| Crystal | Symmetry | Case | experimental value | Functional | Remark | Result |
|---|---|---|---|---|---|---|
| TaW6 (10-14) surface | R-3m, #166 | - | - | r2SCAN+D4 | - | surface energy γ 4.03 J/m^2 |
| Sn2Sb2Se5 | P-3m1, #164 | - | - | r2SCAN+rVV10 | - | density ρ 5.98 g/cm3; E_compound − E_competing phases 30 meV atom⁻¹; cohesive energy (E_coh) 3.24 eV atom⁻¹ |
| dysprosium pyrogermanate pyrochlore | - | - | - | r2SCAN meta-GGA | 4f moments left out | total magnetic moment per atom 0.00 μ_B/atom |
| ScPtAs (100) surface | F-43m, #216 | - | - | r2SCAN meta-GGA | - | work function φ 4.09 eV |
| HgIn2SnP4 | I-42m | - | - | HSE06 hybrid DFT | - | calculated direct band gap 0.86 eV; calculated SOC-corrected band gap 0.84 eV; density ρ 5.47 g/cm3; E_compound − E_competing phases 5 meV atom⁻¹ |
| V7S13 | R3, #146 | - | - | r2SCAN meta-GGA | - | G 35 GPa; elastic modulus 85 GPa |
| BaCdGeS4 | Fdd2, #43 | - | band gap 2.58 eV (orthorhombic) | TASK | - | calculated E_gap 3.77 eV |
| LiMoO2 | P-1, #2 | - | - | AMSET without the carriers' screening of phonons (r2SCAN's bands fitted to HSE06's, with spin-orbit coupling) | - | n-type carrier mobility at 900 K computed with AMSET 4 cm2/V·s; (S²σ)_max (n-type, T = 900 K, AMSET) 13.8 μW/(cm K²); S (AMSET, n_e = 10¹⁹ cm⁻³, T = 900 K) -534 μV/K; peak n-type ZT at 900 K with an assumed lattice thermal conductivity 0.79; AMSET electron mobility along the second-best axis at 900 K 1 cm2/V·s; polar optical phonon scattering rate of electrons in the pure crystal at 900 K 317.8 per ps |
| LaNb3S6 | P6322, #182 | temperature: 900, bands: hse06, carriers: holes, doping: 19 | - | phonons at Γ and the response to a field (r2SCAN+rVV10) | - | low-frequency dielectric constant used as input to AMSET 14.7; effective polar phonon frequency in energy units 22 meV |
| NaGeTaO5 | C2/c, #15 | - | volume 12.88 Å³/atom (295 K, diffraction) | HSE06+D3 | - | cell volume per atom 12.5 Å^3/atom |
| orthorhombic perovskite ferrous titanate | - | - | FeTiO3 (R-3): volume 10.53 Å³/atom (diffraction) | r2SCAN+U | - | cell volume per atom 10.1 Å^3/atom |
| Ca4GeTe5 | R-3m | - | - | r2SCAN+rVV10 | - | enthalpy of formation -1.51 eV atom⁻¹ |
| MgAlB4 | Immm, #71 | - | - | G₀W₀@r2SCAN | - | hot-electron lifetime at 2 eV (G0W0) 14.9 fs; G0W0 electron inelastic mean free path at 2 eV 19.7 nm; G0W0 electron inelastic mean free path at 5 eV 3.8 nm; G0W0 hole lifetime at 2 eV 9.1 fs; hole IMFP at 2 eV (G0W0) 9.5 nm |
| Co4Mn5O10 | Cc, #9 | temperature: 300 | - | r2SCAN+U | without scattering by spins | r2SCAN+U Boltzmann-transport lattice thermal conductivity κ_l along the highest-κ direction at 300 K 6.00 W m⁻¹ K⁻¹; average lattice thermal conductivity of the isotopically pure crystal at 300 K (BTE, r2SCAN+U) 4.56 W m⁻¹ K⁻¹; κ_ph,a (300 K, r2SCAN+U BTE) 3.60 W m⁻¹ K⁻¹; κ_lat,b (300 K, BTE, r²SCAN+U) 4.08 W m⁻¹ K⁻¹; c-axis lattice thermal conductivity at 300 K from the Boltzmann transport equation with r2SCAN+U 6.00 W m⁻¹ K⁻¹ |
| CdCoFe4O8 | F-43m, #216 | temperature: 300, grain: 50 | - | Boltzmann equation in PET-OMat, on a structure that the potential relaxed and DFT didn't | - | κ_l,avg (grain size 50 nm, 300 K, MLIP-BTE) 4.06 W m⁻¹ K⁻¹ |
| Li2Ti3Pt2AuIn3 | I-4m2 | (116) surface | - | r2SCAN meta-GGA | - | surface energy γ 1.66 J/m^2 |
| Ti3InC2 | P63/mmc | spin-orbit: if heavy | - | phonons alone in r2SCAN, at 300 K | - | phonon contribution to the electrical resistivity at 300 K at the r2SCAN level, with any spin-orbit coupling (SOC) correction included 14.20 μΩ cm; conduction-electron mean free path at 300 K calculated with r2SCAN plus any correction for spin-orbit interaction 14.4 nm |
| Cu3NiSiS5 | P1, #1 | - | - | r2SCAN meta-GGA | - | enthalpy of formation -0.51 eV atom⁻¹ |
| Mo2P (dimolybdenum phosphide) | P21/m, #11 | (100)-oriented surface | - | r2SCAN meta-GGA | - | surface energy γ 2.22 J/m^2 |
| Ba3MgTe2S3 | P-62m, #189 | temperature: 600, bands: hse06, carriers: electrons, doping: 19 | - | strained cells' stresses (r2SCAN+rVV10) | - | longitudinal elastic constant supplied to AMSET 51 GPa |
| Ti3V2O9 | C2/c, #15 | - | density 4.48 g/cm³ (schreyerite) | r2SCAN+U | - | density ρ 4.45 g/cm3; E_compound − E_competing phases 14 meV atom⁻¹ |
| MgZn2O3 | P63mc, #186 | temperature: 300 | - | Boltzmann equation in r2SCAN | - | r2SCAN BTE lattice thermal conductivity at 300 K, averaged over x, y and z 35.13 W m⁻¹ K⁻¹; lowest directional κ_L at 300 K (r2SCAN) 25.8 W m⁻¹ K⁻¹; ratio of largest to smallest principal lattice thermal conductivity at 300 K from the phonon Boltzmann equation at the r²SCAN level 1.55; mean relative spectral width of the phonon modes at 300 K from Boltzmann transport theory at the r²SCAN level 0.84 %; off-diagonal share of the lattice thermal conductivity at 300 K from r2SCAN Boltzmann transport 0.48 % |
| Fe3Al2B2 | P2/m, #10 | - | - | r2SCAN meta-GGA | - | total magnetic moment per atom 0.00 μ_B/atom |
| ScTa2C3 | Immm | (001) surface | - | r2SCAN meta-GGA | - | surface energy γ 1.57 J/m^2 |